First-principles data

GGA-PBEsol predicts that TiPt3 [No. 59] has a volume of 14.8 Å³/atom. Experiment gives TiPt3 (P-3m1) a volume of 14.61 Å³/atom (diffraction).
optB88-vdW predicts that SiSe2 (silicon(IV) selenide) [No. 164] (lattice fixed to that of SiS2) has a bulk modulus of 99 GPa.
PET-OMat-S (machine-learned potential) predicts that IrPtPd4Au2 [No. 139] has a bulk modulus of 177 GPa.
HSE predicts that Lu2Pt2O7 [No. 227] has an onset of strong absorption (10 per μm) of 4.511 eV, a reflectance at 589 nm of 17.76 %, a refractive index at 589 nm of 2.457, an extinction coefficient at 589 nm of 0.000, a refractive index at 193 nm of 1.839 and an extinction coefficient at 193 nm of 1.500.